Calculated properties

Formula & Symmetry & Case & experimental value & Method & Average volume per atom [A^3/atom] \\
\hline
α-Ca & - & at 2 GPa & Ca (Fm-3m) at ambient pressure: volume 43.63 Å³/atom (299 K, diffraction) & DFT (r2SCAN) & 39 \\
alpha-BeO & - & at 6 GPa & BeO (P63mc) at ambient pressure: volume 6.90 Å³/atom (diffraction) & PET-OMAD-S (machine-learned potential) & 7 \\
fcc Cu & - & at 1.5 GPa & Cu (Fm-3m) at ambient pressure: volume 11.79 Å³/atom (293 K, diffraction) & GFN1-xTB (tight binding) & 14 \\
Ba & No. 229 & -1.2% uniaxial strain along [111] & unstrained Ba (Im-3m): volume 62.50 Å³/atom (5 K, diffraction) & PET-MAD-S 1.6 (machine-learned potential) & 62 \\
TiNbSi & P3m1 & - & - & DFT (r2SCAN) & 17 \\
B2NP & No. 38 & - & - & PBE+D3(BJ) & 10 \\
hexagonal ZnS & - & +0.75% biaxial strain in the (0001) plane & unstrained ZnS (P63mc): volume 19.81 Å³/atom (diffraction) & PET-OMAD-S (machine-learned potential) & 19 \\
B2 MgAg & Pm-3m & - & volume 17.64 Å³/atom (diffraction) & DFT (PBEsol) & 18 \\